{"formula": "galena (lead sulfide)", "sg": "Fm-3m", "case": "+2.4% (001) biaxial strain", "xc": "PBEsol", "remark": "without LO-TO splitting", "highest-frequency Γ mode without LO–TO splitting [cm-1]": 75, "experiment": "unstrained PbS (Fm-3m): highest zone-centre phonon 65 cm⁻¹ (at 300 K)"}
{"formula": "Al4 Co3 Ni1", "sg": "Im-3m", "xc": "PBEsol", "volume per atom [Å^3/atom]": 11}